Within HISS, a neutral Mg-on-Pb antisite defect (site 2 of 2) in monoclinic Mg1 Pb2 Sn1 Te4 (space group No. 10) (32-atom cell) is found to have a calculated max. energy gap near E_F of 0.635 eV and a calculated ε(lowest unoccupied) − ε(highest occupied) of 0.635 eV. Within r2SCAN+rVV10, orthorhombic O3 Pb1 Rb2 (space group No. 62) is found to have a calculated max. energy gap near E_F of 1.888 eV and a calculated ε(lowest unoccupied) − ε(highest occupied) of 1.888 eV. Within PBE0, a neutral As-on-P antisite defect (site 4 of 4) in rhombohedral ordered AlP0.5As0.5 (space group No. 160) (48-atom cell) is found to have a calculated max. energy gap near E_F of 2.697 eV and a calculated ε(lowest unoccupied) − ε(highest occupied) of 2.697 eV. A neutral O self-interstitial in tetragonal SrTiO3 (space group No. 140) (40-atom cell) was studied in DD-r2SCANH, where its calculated max. energy gap near E_F equals 3.868 eV and its calculated ε(lowest unoccupied) − ε(highest occupied) equals 3.868 eV. As measured, undoped SrTiO3 (I4/mcm) has a band gap of 3.2 eV (single crystal, 4.2 K, spectroscopic ellipsometry). A neutral Sn monovacancy in rhombohedral B2 O6 Ra1 Sn1 (space group No. 148) (40-atom cell) was studied in HSE06, where its calculated max. energy gap near E_F equals 3.739 eV, its net μ_spin per cell equals 4 μB and its largest atomic spin magnetic moment equals 0.394 μB. Within HSE06, W on the Ta site in tetragonal Ca1 N1 O2 Ta1 (space group No. 140) (1 in 8) (remark: doubtful: a missing or small moment may come from starting with too little spin, or none) is found to have a calculated max. energy gap near E_F of 1.838 eV, a net μ_spin per cell of 0.000 μB and a largest atomic spin magnetic moment of 0.000 μB. Measurements on undoped Ca1 N1 O2 Ta1 (alloy, Pnma) find a band gap of 2.48 eV (diffuse reflectance). As on the N site (5-fold site) in hexagonal B1 Mg2 N3 Zn1 (space group No. 194) (4.17% As) was studied in r²SCAN, where its calculated max. energy gap near E_F equals 0.500 eV and its calculated ε(lowest unoccupied) − ε(highest occupied) equals 0.500 eV. A neutral Ca-on-Sr antisite defect in orthorhombic Ca1 Mo1 N4 Sr2 (space group No. 31) (32-atom cell) was studied in DD-PBE0, where its calculated max. energy gap near E_F equals 3.603 eV and its calculated ε(lowest unoccupied) − ε(highest occupied) equals 3.603 eV. Pb on the In site (6-fold site) in hexagonal ZnIn2S4 (space group No. 164) (1 in 12) was studied in DD-RSH-CAM (remark: doubtful), where its calculated max. energy gap near E_F equals 0.793 eV, its calculated ε(lowest unoccupied) − ε(highest occupied) equals 0.793 eV and its net μ_spin per cell equals 1 μB. In experiments on undoped ZnIn2S4 (phase not stated), the band gap is 2.6 eV (single crystal, photoelectric measurements). Within TASK, Ba on the Rb site in triclinic C1 N5 O2 Rb1 (space group No. 1) (1 in 4) is found to have a calculated max. energy gap near E_F of 2.814 eV and a calculated ε(lowest unoccupied) − ε(highest occupied) of 0.000 eV. trigonal Mg2 S5 Te1 Zn4 (space group No. 143) was studied in HSE06, where its calculated max. energy gap near E_F equals 3.370 eV and its calculated ε(lowest unoccupied) − ε(highest occupied) equals 3.370 eV. Sb substituting for Sn in Pb8Sn2S5Se5 (space group P-1) (1 in 4) was studied in HSE06, where its calculated max. energy gap near E_F equals 0.273 eV and its calculated ε(lowest unoccupied) − ε(highest occupied) equals 0.000 eV. A neutral S monovacancy (site 6 of 7) in triclinic Mg1 S7 Te1 Zn7 (space group No. 1) (32-atom cell) was studied in GGA-PBEsol, where its calculated max. energy gap near E_F equals 1.245 eV and its calculated ε(lowest unoccupied) − ε(highest occupied) equals 1.245 eV. Sb substituting for Zn in Zn4SnGeO8 (space group I-4m2) (1 in 8) was studied in r²SCAN, where its calculated max. energy gap near E_F equals 0.784 eV and its calculated ε(lowest unoccupied) − ε(highest occupied) equals 0.000 eV. Within r2SCAN0, monoclinic Cu2 Ge1 O4 (space group No. 15) is found to have a calculated max. energy gap near E_F of 4.758 eV, a calculated ε(lowest unoccupied) − ε(highest occupied) of 4.758 eV and a largest atomic spin magnetic moment of 0.799 μB. Experiment gives Cu2 Ge1 O4 (I41/amd) an ordered moment of 0.89 μB (for Cu, 2 K, neutron powder diffraction). Within WC, cubic C3 Sc4 (space group No. 220) is found to have a calculated max. energy gap near E_F of 0.285 eV and a calculated ε(lowest unoccupied) − ε(highest occupied) of 0.285 eV.